Computed values

At the DFT (PBEsol) level, cadmium sulfide (space group Cmc2₁) shows a volume of 24.8 Å³/atom. Experiment gives CdS (F-43m) a volume of 24.81 Å³/atom (diffraction).
At the PW91 level, TaAu (space group Pm3̄m) shows a volume of 18.0 Å³/atom.
At the PET-OMAD-S (machine-learned potential) level, HfSiC₂ (space group P3m1) (pressure: 6 GPa) shows a volume of 12.6 Å³/atom.
At the DFT (PBEsol) level, rock-salt CaS (space group Fm-3m) shows a volume of 22.4 Å³/atom. Experimentally, it has a volume of 23.03 Å³/atom (diffraction).
At the DFT (r2SCAN) level, Ru2AlSi (space group P4/mmm) (2 + 2 superlattice) shows a volume of 12.8 Å³/atom.
According to PET-OMat-S (machine-learned potential), ZrNbMoC2 (space group R3m) has a volume of 13.3 Å³/atom.
At the DFT (PBE) level, Sn₃WO₈ (space group Immm) shows a volume of 12.8 Å³/atom.
According to DFT (PBEsol), alpha-LiFeO2-type lithium indium oxide (biaxial ε_∥ = +1%, (001) plane) has a volume of 11.0 Å³/atom.
At the optB88-vdW level, BaAu₂ (space group P6/mmm) (biaxial ε_∥ = -1%, (101̄0) plane) shows a volume of 28.1 Å³/atom. Experiment gives unstrained BaAu2 (P6/mmm) a volume of 27.44 Å³/atom (diffraction).
At the DFT (PBEsol) level, HfMg₂B₆ (space group R3̄m) shows a volume of 9.6 Å³/atom.
At the DFT (r2SCAN) level, gold(I) sulfide (space group Pn3̄m) (biaxial ε_∥ = +1%, (001) plane) shows a volume of 24.5 Å³/atom. As measured, unstrained Au2S (Pn-3m) has a volume of 21.09 Å³/atom (diffraction).
At the PET-OMat-S (machine-learned potential) level, B2 ZrRu (space group Pm3̄m) shows a volume of 17.5 Å³/atom. As measured, it has a volume of 17.16 Å³/atom (diffraction).
At the DFT (PBEsol) level, gallium antimonide (uniaxially strained by -2% along [001]) shows a volume of 28.3 Å³/atom.
According to PET-OMat-S+D3(BJ) (machine-learned potential), CuPt-ordered InAlP2 (space group R3m) has a volume of 22.8 Å³/atom.
At the PET-MAD-S 1.6 (machine-learned potential) level, antifluorite sodium sulfide (pressure: 6 GPa) shows a volume of 19.7 Å³/atom. As measured, Na2S (Fm-3m) at ambient pressure has a volume of 23.39 Å³/atom (diffraction).
At the DFT (LDA) level, ordered Na₀.₂₅Li₁.₇₅Se (space group P4̄3m) shows a volume of 17.8 Å³/atom.
At the PET-OMAD-S (machine-learned potential) level, rock-salt lithium chloride shows a volume of 16.2 Å³/atom. As measured, LiCl (Fm-3m) has a volume of 17.00 Å³/atom (diffraction).
At the DFT (LDA) level, Al₄PN₃ (space group P4̄3m) shows a volume of 12.3 Å³/atom.
According to DFT (LDA), α-cesium chloride has a volume of 31.2 Å³/atom. In the lab, CsCl (Pm-3m) shows a volume of 34.84 Å³/atom (diffraction).
According to DFT (PBEsol), zinc-blende BeSe (space group F-43m) has a volume of 16.9 Å³/atom.
According to DFT (r2SCAN), cristobalite-like boron phosphate (biaxial ε_∥ = +0.5%, (110) plane) has a volume of 10.6 Å³/atom. In the lab, unstrained BPO4 (I-4) shows a volume of 10.38 Å³/atom (diffraction).
At the DFT (PBEsol) level, Ca₃Ag (space group Pm3̄m) shows a volume of 30.5 Å³/atom.
At the DFT (PBEsol) level, TaMo₂ (space group I4/mmm) shows a volume of 16.0 Å³/atom.
At the PET-MAD-S 1.6+D3(BJ) (machine-learned potential) level, potassium nitrate (space group R3m) (pressure: 16 GPa) shows a volume of 10.5 Å³/atom. In experiments on KNO3 (R3m) at ambient pressure, the volume is 15.92 Å³/atom (diffraction).
At the DFT (LDA) level, CsCl-type CaTl (space group Pm-3m) shows a volume of 26.4 Å³/atom. As measured, it has a volume of 28.47 Å³/atom (diffraction).
At the BLYP level, MgPbSnSe3 (space group P3m1) shows a volume of 28.4 Å³/atom.
At the PET-OMat-S (machine-learned potential) level, ordered AlAs₀.₅Sb₀.₅ (space group P4̄m2) (biaxial ε_∥ = +1%, (001) plane) shows a volume of 27.0 Å³/atom.
According to DFT (PBE), B₄C₃ (space group R3̄m) has a volume of 6.4 Å³/atom.
According to DFT (LDA), PtCuAl₂ (space group P6̄m2) has a volume of 13.9 Å³/atom.
According to DFT (PBEsol), MgBe2N2 (space group P-3m1) (at 4.5 GPa) has a volume of 7.4 Å³/atom. Measurements on MgBe2N2 (P-3m1) at ambient pressure find a volume of 7.70 Å³/atom (diffraction).
At the DFT (PBEsol) level, CdPt (space group P6̄m2) shows a volume of 16.8 Å³/atom.
According to PET-OMAD-S (machine-learned potential), Mo₂AlN (space group P6₃/mmc) has a volume of 12.6 Å³/atom.